Simulation summary

Calculations on RuPt6Ag3 [P3m1] with HSE12 yield a V/N of 15.5 Å³/atom.
With r²SCAN+D4, we obtain for C11H24Cl6Ga2Te2 [P-1] (at 1 GPa) a hole effective mass (harmonic mean over directions) of 5.538 m0.
Calculations on PbCdSeTe [P2/m] with PET-OMat-S (machine-learned potential) yield a V/N of 29.5 Å³/atom.
Calculations on SmLa2O4Cl [P4/mmm] with PBEsol yield a mass density of 6.042 g cm⁻³, an average nearest-neighbor distance of 2.438 Å, a cell length a of 3.986 Å, a unit-cell parameter c of 9.128 Å and a mean distance d_avg of the 4 nearest atoms from the La site of 2.259 Å.
With PBEsol, we obtain for Fe3Co4Si [P4/mmm] a density of states within about 0.2 eV of the Fermi energy of 0.780 states/eV per atom, a spin polarization P close to the Fermi level of -50.63 %, a largest single-site spin moment (m_max) of 2.730 μB, a MAE per atom (> 0 for easy axis) of -0.009 meV/atom, a Ku of -0.128 MJ/m³ and a M_orb for the most magnetic atomic species of 0.054 μB.
With HISS, we obtain for Mn3Pt5 [P2/m] (biaxially strained by +0.5% in the (001) plane) a calculated band gap of 0.00 eV.
Calculations on Cu2HgSnS3Te [Cm] (shear strain of +5.4% between the [001] and [010] directions) with PET-OMat-S (machine-learned potential) yield a strain energy per atom of 5.195 meV/atom and a τ of 1.281 GPa.
With LDA, we obtain for V4C2InSn [P-6m2] (cell parameters taken from V4C2SnGe) a density of states within about 0.2 eV of the Fermi energy of 0.669 states/eV per atom.
With rVV10, we obtain for 2H-TaTe2 a V/N of 28.3 Å³/atom. Experimentally, TaTe2 (C2/m) has a volume of 26.32 Å³/atom (diffraction).
With LDA, we obtain for KMnCl3 [Pm-3m] (at 1 GPa) a net magnetic moment μ of 0.00 μB/atom.
Calculations on L12 Fe3Ga (uniaxial strain ∥ [111]: +1.5%, transverse dimensions constant) with LDA (VWN) yield a density of states within about 0.2 eV of the Fermi energy of 0.617 states/eV per atom, a mean carrier speed at the Fermi energy of 2.552 10⁵ m/s, a spin polarization P close to the Fermi level of -1.81 % and a largest single-site spin moment (m_max) of 2.294 μB. Measurements on unstrained Fe3Ga (Fm-3m) find an ordered moment of 2.18 μB (for Fe, 298 K, site D).
With GFN1-xTB (tight binding), we obtain for B7N4P3 [I-4m2] (uniaxial [100] strain of +2%) a V/N of 8.4 Å³/atom.
With TPSS, we obtain for K2Ti2O5 [C2/m] a V/N of 16.1 Å³/atom.
Calculations on LiIn2Te3I [Cm] with HSE06 yield a calculated band gap of 1.99 eV.
Calculations on Na2InBiI6 [R3] (biaxially strained by +0.5% in the (0001) plane) with HSE06 yield a calculated lowest direct bandgap of 2.290 eV, a hole effective mass (harmonic mean over directions) of 0.459 m0, a strain energy per atom of 0.082 meV/atom and a ⟨σ∥⟩ (tension positive) of 0.073 GPa.
Calculations on Li3N [Pm-3m] with TM yield a calculated band gap of 0.81 eV. Measurements on Li3N (P6/mmm) find a band gap of 2.2 eV (300 K).